First-principles data

PBE+D3(BJ) gives Mo2ReS6 (Cm) (-3% biaxial strain in the (001) plane) a maximum first-shell bond length around molybdenum of 2.401 Å and a lattice strain perpendicular to the (001) planes of 2.079 %. DFT-PBEsol predicts that BaSr2Sn3O6 (C2) (remark: doubtful: it includes the strain energy of another functional's geometry) has a formation energy of -1.93 eV per atom. DFT (LDA) predicts that WMo2ReSe8 (P-6m2) (+2% biaxial strain in the (0001) plane) (remark: doubtful: the average over energy may be far from the value at the Fermi level itself, and can even change the other way) has a DOS within ~0.4 eV of E_F of 0.268 states/eV per atom. DFT-PBEsol predicts that GeSc2SeTe3 (Imm2) has a density ρ of 5.560 g/cm^3, an average nearest-neighbour interatomic distance of 2.756 Å, a unit cell dimension a of 5.718 Å, a cell parameter along the b axis of 5.805 Å, a c lattice constant of 11.24 Å and a ⟨d_NN⟩ (Sc site, 6-fold coordination) of 2.862 Å. Experimentally, unstrained Rh2O3 (III, Pbca) has a band gap of 1.2 eV. DFT-PBEsol gives corundum-type rhodium(III) oxide (+1.6% biaxial strain in the (0001) plane) a calculated direct band gap of 0.638 eV. SevenNet-0 (machine-learned potential) predicts that ordered NaTa0.5Nb0.5Se3 (R3) has an average volume per atom of 25.8 Å³ per atom. DFT-PBE gives NaHg3O2 (Pmma) (on the lattice of InHg3O2) an average nearest-neighbour interatomic distance of 2.262 Å and a ⟨d_NN⟩ (Na site, 2-fold coordination) of 2.217 Å. As measured, MgZn3O4 (alloy, P63mc) has a band gap of 3.83 eV (film, optical absorption). HSE06@PBE gives MgZn3O4 (P3m1) (+1.6% uniaxial strain along [1-100]) a calculated direct band gap of 3.051 eV. RPBE+D3 gives germanium tetrafluoride (I4/mmm) (at 2 GPa) a conduction-band effective mass of 0.65 m0. DFT-PBEsol predicts that Ti2PdNiSi4 (Pm) (+1.2% uniaxial strain along [001]) has a unit cell dimension a of 4.706 Å, a cell parameter along the b axis of 3.700 Å, a c lattice constant of 6.385 Å, a density ρ of 5.579 g/cm^3, an average nearest-neighbour interatomic distance of 2.405 Å and a shortest Si–X distance (X in the first shell) of 2.371 Å. r²SCAN+rVV10 predicts that Ge2C3 (R3m) (-1.5% biaxial strain in the (0001) plane) has a unit cell dimension a of 2.830 Å, a c lattice constant of 46.74 Å, a density ρ of 5.573 g/cm^3, an average nearest-neighbour interatomic distance of 1.765 Å, a shortest Ge–X distance (X in the first shell) of 1.847 Å and a maximum first-shell bond length around germanium of 2.500 Å. DFT-PBEsol gives ordered AlP0.25As0.5Sb0.25 (Cm) a polycrystalline longitudinal elastic wave velocity v_l of 5.755 km s⁻¹, a transverse acoustic velocity v_T in polycrystalline form of 3.227 km s⁻¹ and a θ_D^el of 372.5 K. GLLB-SC gives ZnSnH6 (Imma) a calculated band-gap energy of 1.09 eV. As measured, ScPb2NbO6 (alloy, Pm-3m) has a band gap of 3.2 eV (optical absorption edge). DFT-PBE predicts that ScPb2NbO6 (Pmm2) has a calculated band-gap energy of 2.40 eV. SevenNet-l3i5+D3(BJ) (machine-learned potential) gives ordered W0.5Mo0.5S1.5Se0.5 (P3m1) an average volume per atom of 18.0 Å³ per atom. SevenNet-0 (machine-learned potential) predicts that CaGeCO (R3m) (remark: doubtful: it relaxed to a cell whose proportions differ from the given one's by over 8%) has an average volume per atom of 17.3 Å³ per atom. DFT (LDA) gives strontium hafnate (Imma) (remark: doubtful: it includes the strain energy of another functional's geometry) an energy relative to the I4/mcm phase of -4.61 meV/atom. PBE+D3(BJ) predicts that magnesium fluoride (P-3m1) (remark: doubtful) has a c lattice constant of 4.393 Å. GW (G₀W₀@PBE) predicts that lanthanum oxyfluoride (P4/nmm) has a calculated band-gap energy of 3.62 eV. PBE+D3(BJ) predicts that Se2S (C2) (-3% biaxial strain in the (001) plane) has an average volume per atom of 22.8 Å³ per atom. PET-OMat-S (machine-learned potential) predicts that ordered Sc0.75Ga0.25N (R-3m) has a bulk elastic modulus of 198 GPa. DFT-PBEsol predicts that PtSn4 (Ccce) (-1.5% biaxial strain in the (001) plane) has a DOS within ~0.2 eV of E_F of 0.311 states/eV per atom, a total energy per atom referenced to zero strain of 4.138 meV/atom and an average in-plane normal stress (+ tensile, − compressive) of -1.944 GPa. Experiment gives unstrained Al2S3 (P61) a band gap of 4.1 eV. DFT-PBEsol gives aluminum sulfide (Cc) (on the lattice of Ga2S3) a calculated band-gap energy of 2.79 eV. rVV10 gives TaNbCN (Pmm2) an average volume per atom of 11.5 Å³ per atom.